Calculated properties

We ran r2SCAN on BaAgGe (space group Imm2, #44) and found that its bulk modulus B0 is 45 GPa.
We ran r2SCAN on a (111)-oriented Cu4TiTe4 surface (space group P-43m, #215) (remark: may be polar) and found that its surface energy σ is 0.39 J m⁻².
We ran optB86b-vdW on NOF (space group P2_12_12_1, #19) and found that its atomic volume is 14.5 Å3/atom.
When Ni4Pd5 (space group Immm, #71) is calculated with r2SCAN+rVV10, the maximum local moment m_max is 1.04 μB, the magnetic polarization J is 0.52 T, the spin polarization ratio at the Fermi energy (absolute value) is 72 % and the magnetic energy difference ΔE = E_other − EFM (lowest-energy other order) is 23 meV per magnetic atom.
When CdBe4Te5 (space group I-4, #82) is calculated with HSE06, the theoretical minimum vertical gap between the valence and conduction bands is 3.30 eV, the density ρ is 5.34 g/cc and the energy relative to the most stable decomposition products is 31 meV/atom.
We ran time-dependent r2SCAN on Fe4AlGe (space group C2/m, #12) and found that its main peak position of the TDDFT energy-loss function is 20.7 eV.
When KIn2Se2 (space group R-3m) (no spin) is calculated with r2SCAN+rVV10, the enthalpy of formation is -0.87 eV per atom.
We ran Meep, on r2SCAN with the gap of HSE06 on TiO2-B and found that its efficiency η of a metalens zone (λ = 532 nm) is 46.1 %.
We ran r2SCAN on MnCo3 (space group Pmmn, #59) and found that its magnetization M is 2.23 μB per atom. In experiments on Co0.75Mn0.25 (alloy, Fm-3m), the saturation moment per atom is 0.5 μB (magnetisation).
When YMnSi (space group P4/nmm) is calculated with r2SCAN, the maximum local moment m_max is 3.60 μB, the magnetic polarization J is 0.00 T, the spin polarization ratio at the Fermi energy (absolute value) is 0.00 % and the magnetic energy difference ΔE = E_other − EFM (lowest-energy other order) is -162 meV per magnetic atom.
When orthorhombic Ca2Si (space group Pnma, #62) is calculated with HSE06, the lattice contribution to the a-axis thermal conductivity at 300 K (HSE06 + BTE) is 2.26 W/(m·K), the bb component of the lattice thermal conductivity tensor at 300 K (BTE with HSE06 force constants) is 2.51 W/(m·K), the lattice thermal cond. κ_latt ∥ c (T = 300 K, HSE06, Boltzmann eq.) is 2.49 W/(m·K), the phonon MFP at 50% of cumulative κL at 300 K from the HSE06 Boltzmann transport equation is 12.3 nm, the orientation-averaged phonon thermal conductivity at 300 K excluding phonon-isotope scattering (BTE with the HSE06 hybrid functional) is 2.44 W/(m·K) and the HSE06 four-phonon scattering fraction for heat-carrying modes at 300 K is 6.9 %.
When PtS (space group P42/m) is calculated with r2SCAN, the magnetization M is 0.00 μB per atom.
We ran r2SCAN on LaGdO2 (space group R-3m, #166) and found that its enthalpy of formation is -3.07 eV per atom.
We ran r2SCAN+rVV10 on Cd4TeSe2S (space group I-42m, #121) and found that its enthalpy of formation is -0.68 eV per atom.
We ran Meep, on r2SCAN with the gap of HSE06 on Sc2Br2Cl (space group C2/m, #12) and found that its WGP extinction ratio at 193 nm is 21.6 dB and its 193 nm transmittance as a wire-grid polarizer is 36 %.
When K3V3O8 (space group P-3m1, #164) (gap: own, wavelength: 589, thickness: 500) is calculated with r2SCAN+U, the theoretical energy of the absorption threshold above the fundamental gap is 0.76 eV, the theoretical Kane energy parameter of the lowest vertical band-to-band transition is 0.00 eV, the refractive index at a wavelength of 589 nm is 2.42 and the Δn at 589 nm is 0.205.
When LiGaSn2Se6 (space group Cc) is calculated with HSEsol, the theoretical band gap Eg is 2.36 eV.
We ran r2SCAN+rVV10, for the best-conducting or the mean polarisation on Y3Cu2In3 (space group P-62m, #189) (remark: above a zero of ε1 at 2.20 eV that is too damped to count) and found that its lowest plasmon energy for the most conductive or the average polarisation is 12.84 eV.
When Sr2InTaO6 (space group P2_1/c, #14) (temperature: 300) is calculated with r2SCAN, the lattice thermal conductivity along [001] at 300 K obtained by solving the BTE with r2SCAN force constants is 4.16 W/(m·K).
We ran r2SCAN on arsenopyrite-type IrN2 and found that its EPC constant λ at a p-type doping level of 0.1 holes/atom (r2SCAN) is 0.77, its r2SCAN logarithmically averaged phonon energy ħω_log at a doping of 0.1 holes per atom is 37.4 meV, its superconducting Tc from an anisotropic r2SCAN calculation at a hole concentration of 0.1 per atom is 18.6 K and its r2SCAN superconducting transition temperature at a doping of 0.1 holes per atom is 17.2 K.
When MgZn4S5 (space group P3m1, #156) is calculated with r2SCAN, the enthalpy of formation is -1.10 eV per atom.
When Zr2TiN2 (space group Immm, #71) is calculated with r2SCAN, the enthalpy of formation is -1.54 eV per atom.
When perovskite ScRhO3 is calculated with r2SCAN, the atomic volume is 10.4 Å3/atom.
We ran r2SCAN+rVV10 on AgHgSBr (space group Pmma, #51) and found that its enthalpy of formation is -0.36 eV per atom.